Simulation summary

BaSrPb2Te4 (P2/m, #10) by SOGGA (remark: without LO-TO splitting) → ω_max(Γ) 123 cm⁻¹
HgF (I4/mmm, #139) by PET-OMat-S+D3(BJ) (machine-learned potential) → mean atomic volume 19.1 A^3/atom [expt.: volume 18.25 Å³/atom (diffraction)]
InGa2AlSb4 (Ama2) by SevenNet-l3i5+D3(BJ) (machine-learned potential) → G_Hill 15.68 GPa, E_VRH 41.79 GPa, ω_max(Γ) of the simulation cell 289.9 cm⁻¹, relative energy E_rel (reference: I-4 ordering) 8.718 meV/atom, Poisson's ratio (Hill) 0.333, Vickers hardness (empirical model) 2.368 GPa
NpPt2 (Fd-3m) by DFT (PBEsol) → frequency of the lowest Γ-point optical mode (negative values denote imaginary frequencies) 51.28 cm⁻¹
Föppl-structure LiO, -1.5% uniaxial strain along [1-100] by DFT (PBEsol) → electron effective mass 0.90 mₑ
RbAlSbH (P63mc) by PET-OMAD-S (machine-learned potential) → compression modulus 27 GPa
Zr2Mo2CrC5 (R3m) by hybrid DFT (HSE06) → density of states within about 0.2 eV of the Fermi energy 0.158 states/eV per atom, DOS spin polarization near EF -12.77 %, largest atomic spin magnetic moment 2.463 μ_B
Cu2SiTe4 (I-42m) by MACE-MPA-0 (machine-learned potential) → formation energy per atom -0.07 eV/atom
LaYSbBi (R3m, #160), +2% uniaxial strain along [11-20] by DFT (PBEsol) → mean atomic volume 32.1 A^3/atom
YSc2AlC (P4/mmm) by MACE-MPA-0 (machine-learned potential) → frequency of the lowest Γ-point optical mode (negative values denote imaginary frequencies) 129.3 cm⁻¹
Ti3Fe8Al (P3m1, #156) by MACE-MPA-0 (machine-learned potential) (remark: without LO-TO splitting) → ω_max(Γ) 281 cm⁻¹
TaCo4Al5 (P4/mmm) by DFT (r2SCAN) → cell length a 2.828 Å, c-axis lattice parameter 15.37 Å, density ρ 7.454 g/cc, average nearest-neighbor distance 2.484 Å, minimum first-shell distance around Al 2.444 Å, maximum distance from Al to its first-shell neighbors 2.453 Å